With GGA-PBEsol, we obtain for Al5Ir2NiCo2 (Cm, No. 8) a cell volume per atom of 12 Å^3/atom. With MACE-MPA-0+D3(BJ) (machine-learned potential), we obtain for ordered Sr2Mg0.5Zn0.5As2 (Cm, No. 8) a cell volume per atom of 27 Å^3/atom. Calculations on TlLuPo2 (R-3m, No. 166) with PET-MAD-S 1.6 (machine-learned potential) yield a cell volume per atom of 37 Å^3/atom. Calculations on PdCo (P-3m1, No. 164) with r²SCAN yield a cell volume per atom of 13 Å^3/atom. With GGA-PBEsol, we obtain for TiNb5Rh4Cu4Al2 (Fmm2) a cell volume per atom of 15 Å^3/atom. Calculations on CsAlSe2 (C2/c) with HSE yield a cell volume per atom of 36 Å^3/atom. Calculations on Ge3As2Sb (C2/m, No. 12) with r2SCAN+D3(BJ) yield a cell volume per atom of 25 Å^3/atom. With r²SCAN, we obtain for Zn3BeSe4 (P-43m, No. 215) a cell volume per atom of 21 Å^3/atom. Calculations on Sn3InAl4Cu4Sc4 (Immm, No. 71) with MACE-MPA-0 (machine-learned potential) yield a cell volume per atom of 18 Å^3/atom. Calculations on zinc-blende MgSe (F-43m, No. 216) with GGA-PBEsol yield a cell volume per atom of 26 Å^3/atom. Calculations on Mg5PdAg4 (P4/mmm) with r²SCAN yield a cell volume per atom of 18 Å^3/atom. With HSE, we obtain for ZrTi3Co4Ge4 (Cm) a cell volume per atom of 14 Å^3/atom. With WC, we obtain for ordered In0.5Ga0.5S (C2/c, No. 15) a cell volume per atom of 23 Å^3/atom. With r²SCAN, we obtain for ZnBaO2 (Pnma, No. 62) a cell volume per atom of 16 Å^3/atom. When ZnBaO2 (P3121) is measured, the volume is 17.00 Å³/atom (diffraction). With PET-OMat-S (machine-learned potential), we obtain for InGa3Al2N6 (R3) a cell volume per atom of 12 Å^3/atom. With SevenNet-l3i5 (machine-learned potential), we obtain for CdRb2CsF5 (Immm, No. 71) a cell volume per atom of 22 Å^3/atom. With HSE06+D3, we obtain for AuBO2 (C2/c, No. 15) a cell volume per atom of 13 Å^3/atom. With r²SCAN, we obtain for Cu6Pd2Au3Pt (I4mm, No. 107) a cell volume per atom of 14 Å^3/atom. With GGA-PBEsol, we obtain for Sc2Se3 (Fddd, No. 70) a cell volume per atom of 23 Å^3/atom. Calculations on InPd2Sb (P21/c, No. 14) with r²SCAN yield a cell volume per atom of 20 Å^3/atom. With MACE-MPA-0 (machine-learned potential), we obtain for Hf3Zr3CoAlIn (P-6) a cell volume per atom of 20 Å^3/atom. Calculations on NaCuZnSnS4 (I-4) with r²SCAN yield a cell volume per atom of 22 Å^3/atom. With PET-MAD-S 1.6 (machine-learned potential), we obtain for ordered Hf1.5Zr0.5MoSi2 (Amm2, No. 38) a cell volume per atom of 17 Å^3/atom. Calculations on Y3PS2 (C2/m, No. 12) with r²SCAN yield a cell volume per atom of 22 Å^3/atom.